| formula | symmetry | case | experiment | theory | result |
|---|---|---|---|---|---|
| TaCuZn₂ | Cmmm | - | - | PBEsol | bulk modulus 156 GPa |
| Ga₄Al₂AsSb₅(100) | C2 | 19.2 Å slab | - | HSE06 | ionization energy 5.0 eV |
| ScTiSnN | P63mc | (10-10) surface, 13.7 Å film | - | HSEsol | density of states within about 0.2 eV of the Fermi level 0.408 states/eV per atom |
| Ba2SiS4 | Ama2 | Sb substituting for Si, 1 in 4 | - | r2SCAN+D3(BJ) | substitution energy 2.8 eV |
| zinc-blende CdS | F4̄3m | - | volume = 24.81 Å³/atom (diffraction) | AFQMC | volume 25 Å³ per atom |
| Zr₃TiMoC₅ | Cm | neutral Mo-on-Zr antisite (site 1 of 3), simulation box of 30 atoms | - | PBEsol | mean outward shift of the defect site's first shell of neighbours -0.078 Å; largest shift of a host atom 0.135 Å |
| Li2ScSbS4 | P2/m | - | - | MACE-MPA-0+D3(BJ) (machine-learned potential) | elastic Debye temperature 397.6 K |
| BaAgVTe₃(100) | P2₁/m | 7.8 Å slab | - | MS1 | largest spin moment on one atom 2.083 μB |
| β-NiAl | - | Ti substituting for Ni, substitution level 1/16 | - | optB88-vdW | density of states within about 0.4 eV of the Fermi level 0.536 states/eV per atom; spin polarisation near the Fermi level -1.98 %; net spin moment of the cell 1.443 μB; largest spin moment on one atom 0.782 μB |
| Ru₃Co₇Cu₄ | P3m1 | - | - | PBEsol | formation energy 0.1 eV per atom |
| HfCo₄Zn₈ | C2/m | neutral Co-on-Zn antisite (12-fold site), simulation box of 26 atoms | - | HSE06 | density of states within about 0.4 eV of the Fermi level 0.292 states/eV per atom; spin polarisation near the Fermi level 6.39 %; net spin moment of the cell 15.57 μB; largest spin moment on one atom 2.064 μB |
| LuSn₂ | - | slab model of the (001) surface, ~8 Å thick | - | HSE06 | calculated band gap 0.0 eV |